tetragonal ZrO2 | SevenNet-l3i5+D3(BJ) (machine-learned potential) | shear modulus (Hill average) 61.86 GPa | Young's modulus (Hill average) 165.7 GPa | elastic constant C11 338.5 GPa | elastic constant C12 214.7 GPa | elastic constant C13 61.85 GPa | elastic constant C33 256.1 GPa [measured: Young's modulus 200 GPa (tetragonal (Y-TZP), ceramic, yttria-stabilised); ZrO2 (monoclinic, P21/c): shear modulus 96 GPa (polycrystal, 298 K)]
Ba3CaSb2O (P4/mmm) | MACE-MPA-0 (machine-learned potential) | shear modulus (Hill average) 6.58 GPa | Young's modulus (Hill average) 18.26 GPa | elastic constant C11 33.17 GPa | elastic constant C12 18.48 GPa | elastic constant C13 13.44 GPa | elastic constant C33 105.4 GPa
zinc-blende InSb (F-43m) | PW91 | shear modulus (Hill average) 19.99 GPa | Young's modulus (Hill average) 50.93 GPa | elastic constant C11 55.58 GPa | elastic constant C12 28.57 GPa | elastic constant C44 25.99 GPa | Poisson's ratio (Hill average) 0.274 [measured: shear modulus 22.1 GPa (isotropic average of measured elastic constants), Young's modulus 61.9 GPa (zincblende, isotropic polycrystal average), C11 66.08 GPa (zinc blende, 300 K), C12 36.7 GPa (zincblende, 298 K), C44 30.2 GPa (ZnS type, single crystal, adiabatic), Poisson's ratio 0.27 (sphalerite)]
SnZnCdO4 (Pmma) | MACE-MPA-0 (machine-learned potential) | shear modulus (Hill average) 45.71 GPa | Young's modulus (Hill average) 122.6 GPa | Poisson's ratio (Hill average) 0.341 | longitudinal speed of sound in a polycrystal 5.442 km/s | transverse speed of sound in a polycrystal 2.674 km/s | elastic Debye temperature 376.6 K
trirutile Ta2ZnO6 | SevenNet-l3i5 (machine-learned potential) | shear modulus (Hill average) 76.21 GPa | Young's modulus (Hill average) 200.8 GPa | elastic constant C11 235.3 GPa | elastic constant C12 152.4 GPa | elastic constant C13 138.0 GPa | elastic constant C33 337.8 GPa
Co3PdSi4 (R3) | GFN1-xTB (tight binding) | shear modulus (Hill average) 54.79 GPa | Young's modulus (Hill average) 147.8 GPa | elastic constant C11 243.0 GPa | elastic constant C12 135.8 GPa | elastic constant C13 126.0 GPa | elastic constant C33 210.4 GPa
marcasite-type RuSb2 (Pnnm) | GGA-PBE | shear modulus (Hill average) 77.84 GPa | Young's modulus (Hill average) 190.8 GPa | Poisson's ratio (Hill average) 0.226 | longitudinal speed of sound in a polycrystal 5.018 km/s | transverse speed of sound in a polycrystal 2.986 km/s | elastic Debye temperature 352.1 K [measured: Debye temperature 359 K (single crystal, calorimetric, specific heat)]
ordered ZnS0.2Te0.8 (R3m) | Stillinger-Weber (force field) | shear modulus (Hill average) 26.76 GPa | Young's modulus (Hill average) 71.14 GPa | elastic constant C11 115.5 GPa | elastic constant C12 57.03 GPa | elastic constant C13 45.30 GPa | elastic constant C33 101.4 GPa